At the DSH level, 3R-CuScO2 shows a calculated widest gap near the Fermi level of 4.520 eV and a calculated gap between filled and empty levels of 4.520 eV. Experiment gives it an optical gap of 3.88 eV (3-layer polytype, powder, UV-vis absorption spectra).
According to r2SCAN meta-GGA, Mg substituting for In (site 3 of 4) in In4Sn3O12 (P1) (1 in 8) has a net spin moment of the cell of 1 μB and a largest spin moment on one atom of 0.436 μB.